According to GW (G₀W₀@LDA), WMoS2Se2 (space group P-6m2) (remark: doubtful) has a calculated band gap of 0.92 eV. Experimentally, WMoS2Se2 (alloy, P63/mmc) has an optical gap of 1.74 eV (nanostructure, UV-Vis absorbance).
At the r²SCAN level, HfN (space group P6_3/mmc) (+1.6% [0001] uniaxial strain, lateral dimensions fixed) shows a lowest optical phonon at the zone centre (negative if imaginary) of 134.8 cm⁻¹.
At the PBE+D3(BJ) level, rock-salt SnP (space group Fm-3m) (-4.5% uniaxial strain along [001]) (remark: doubtful) shows an energy relative to the unstrained cell of 28.55 meV/atom.
At the RPBE level, cubic AsB (ε_biax = -0.8% in the (001) plane) shows an energy relative to the unstrained cell of 1.694 meV/atom and a mean in-plane stress, positive in tension of -2.347 GPa.
According to PBEsol, O6RuTiV2 (space group R3) has a formation energy of -2.18 eV per atom.
According to LDA, C14 Laves phase Fe2Ti (-2.4% biaxial (0001) strain at constant perpendicular cell length) has a mean distance to the nearest neighbour of 2.349 Å, a shortest distance from Ti to its first shell of neighbours of 2.632 Å and a longest distance from Ti to its first shell of neighbours of 2.774 Å.
According to PBE, ordered BaZr0.5Ti0.5O3 (space group P4/mmm) (+2.4% [110] uniaxial strain, lateral dimensions fixed) has a calculated smallest direct gap of 1.907 eV.
According to PBEsol, Ta5NbRu6 (space group C2/m) has a density of states within about 0.4 eV of the Fermi level of 0.849 states/eV per atom.